MACE-MPA-0 (machine-learned potential) run on cubic perovskite SnPbO₃ finished: volume = 14.0 Å³/atom; vs lab value: SnPbO3 (Fd-3m): volume = 15.39 Å³/atom (diffraction)
optB86b-vdW run on C40 CrSi2 (P6222) finished: volume = 11.8 Å³/atom; vs lab value: volume = 12.02 Å³/atom (diffraction)
DFT (LDA) run on orthorhombic ordered SnS₀.₅Se₀.₅ (No. 38) finished: volume = 24.2 Å³/atom
PET-OMat-S (machine-learned potential) run on monoclinic FeNi (No. 12) finished: volume = 11.3 Å³/atom; vs lab value: FeNi (P4/mmm): volume = 11.49 Å³/atom (diffraction)
EAM (force field) run on hexagonal PdAgAu₂ (No. 187) finished: volume = 16.4 Å³/atom
DFT-PBEsol run on diamond cubic Si (No. 227) finished: volume = 20.0 Å³/atom; vs lab value: volume = 20.02 Å³/atom (298 K, diffraction)
DFT-PBEsol run on orthorhombic Cs₂Te (No. 62) finished: volume = 49.9 Å³/atom
DFT-PBE run on monoclinic ordered Sb₂Se₀.₅Te₂.₅ (No. 8) finished: volume = 33.5 Å³/atom